Simulation summary

SnGa4Se7 (Pc) / DFT-PBE / cell volume per atom 28 Å³/atom [observed: volume 26.25 Å³/atom (293 K, diffraction)]
AlCaSiN3 (Cc) / AM05 / cell volume per atom 12 Å³/atom
rocksalt PbSe (Fm-3m) / PET-MAD, harmonic, on a structure that the potential relaxed and DFT didn't (remark: without LO-TO splitting) / highest phonon wavenumber at q = 0 (without LO–TO splitting) 46 cm^-1 [observed: zone-centre TO phonon 44 cm⁻¹ (NaCl type, 77 K)]
gray As (R-3m) / r²SCAN0, Reuss's bound, as under hydrostatic pressure (remark: it relaxed far from the starting structure) / compression modulus 7 GPa [observed: bulk modulus 59 GPa]
3R-ZrCl2 (R3m) / r²SCAN-L / enthalpy of formation -1.9 eV/atom [observed: ZrCl2 (phase not stated): formation enthalpy -502 kJ/mol (298.15 K)]
CdI2-type SnSe2 / DFT-PBEsol / cell volume per atom 26 Å³/atom [observed: volume 25.74 Å³/atom (diffraction)]
BiSbTeSe2 (R3m) / r²SCAN+D3 / ion-clamped dielectric constant 21.0 [observed: BiSbTeSe2 (alloy, R-3m): electronic permittivity 35 (in the basal plane, infrared reflectance and interference fringes)]
BaIrO3 (Pm-3m) / revPBE+D3 / cell volume per atom 13 Å³/atom [observed: volume 13.79 Å³/atom (diffraction)]
pyrite-type MnTe2 (Pa-3) / MS2 / enthalpy of formation -0.3 eV/atom [observed: formation enthalpy -125.6 kJ/mol]
Tl2TeI6 (P2_1/c) / B3LYP (remark: it relaxed far from the starting structure) / cell volume per atom 50 Å³/atom [observed: volume 40.12 Å³/atom (diffraction)]
B2 AlCo (Pm-3m) / AM05 / unit-cell parameter a 2.823 angstrom [observed: a = 2.86 Å (CsCl type)]
Bi2ZnB2O7 (Pba2) / hybrid DFT (HSE06) / ion-clamped dielectric constant 4.02
Mo2BC (Cmcm) / r²SCAN+D4 / longitudinal sound velocity 8.36 km/s / shear wave velocity 4.81 km/s / T_Debye 730 K [observed: Debye temperature 529 K (orthorhombic, calorimetric, counted per Mo atom only)]
skutterudite CoAs3, with r2SCAN cell and atomic positions / LC-ωPBE / calculated E_g 4.5 eV [observed: band gap 0.25 eV (thermal gap, approximate)]
chlorargyrite (AgCl) / PBE0 / elastic modulus C33 55.9 GPa / elastic modulus C44 7.5 GPa / elastic modulus C66 7.5 GPa [observed: C44 6.25 GPa (NaCl structure, single crystal, 298 K)]
CsSbS2 (P2_1/c) / r²SCAN0 / calculated minimum direct band gap 3.66 eV
orthorhombic SnAg8Se6 / OFR2 / unit-cell parameter a 7.999 angstrom / lattice parameter b 7.733 angstrom / c 10.894 angstrom [observed: a = 11.07 Å (β', 298 K, on the paper's own axes)]
β-GaN / r²SCAN-L (remark: without LO-TO splitting) / highest phonon wavenumber at q = 0 (without LO–TO splitting) 532 cm^-1 [observed: highest zone-centre phonon 552 cm⁻¹]
rocksalt TiC / revPBE / isotropic shear modulus 174 GPa / orientation-averaged Young's modulus 422 GPa / Poisson coefficient ν in the isotropic approximation 0.210 / elastic modulus C11 490 GPa / elastic modulus C12 119 GPa / elastic modulus C13 119 GPa [observed: shear modulus 186 GPa (single crystal, 298 K), Young's modulus 462 GPa (298 K, average value), Poisson's ratio 0.19 (bulk value), C11 500 GPa (cubic, single crystal, 298 K), C12 113 GPa (NaCl structure)]
tetragonal perovskite TiBaO3 / vdW-DF2 / cell volume per atom 14 Å³/atom [observed: volume 12.86 Å³/atom (diffraction)]
B2 ZnTm / BEEF-vdW / compression modulus 65 GPa [observed: bulk modulus 70.7 GPa (300 K)]
pyrite-type PtSb2 / DFT-PBEsol / longitudinal sound velocity 4.36 km/s / shear wave velocity 2.42 km/s / T_Debye 282 K [observed: Debye temperature 325 K (single crystal, 300 K, calorimetric, approximate, heat capacity)]
Heusler SnTiRu2 (Fm-3m) / OFR2 / unit-cell parameter a 6.231 angstrom
CsCl-type CsI (Pm-3m) / r²SCAN+rVV10, corrected for spin-orbit coupling / enthalpy of formation -1.8 eV/atom [observed: formation enthalpy -337 kJ/mol, or -1.75 eV/atom (298 K)]